With PET-MAD-S 1.6 (machine-learned potential), we obtain for ScInN2 [P3m1] (+2% isotropic strain within the (0001) plane) a volume of 14.9 Å3/atom.
With PET-MAD-S 1.6 (machine-learned potential), we obtain for AlInAsSb [P3m1] a volume of 28.9 Å3/atom.
Calculations on GaB2As3 [P3m1] with PET-OMat-S+D3(BJ) (machine-learned potential) yield a volume of 16.4 Å3/atom.
Calculations on Sn2YKO6 [Amm2] (7.5 GPa) with DFT-LDA yield a volume of 12.1 Å3/atom.
Calculations on TiHfBa2O6 [Fm-3m] with DFT (PBEsol) yield a volume of 13.4 Å3/atom.
With revPBE+D3(BJ), we obtain for Zn2Mg5O7 [I4/mmm] a volume of 9.6 Å3/atom.
In the lab, Rb2MnTe2 (Ibam) shows a volume of 39.08 Å³/atom (diffraction). With PET-OMat-S (machine-learned potential), we obtain for Rb2MnTe2 [Ibam] a volume of 41.0 Å3/atom.
In the lab, unstrained Ni2Si (Pnma) shows a volume of 10.92 Å³/atom (diffraction). Calculations on orthorhombic Ni2Si (-1.5% isotropic strain within the (001) plane) with PET-MAD-S 1.6 (machine-learned potential) yield a volume of 10.4 Å3/atom.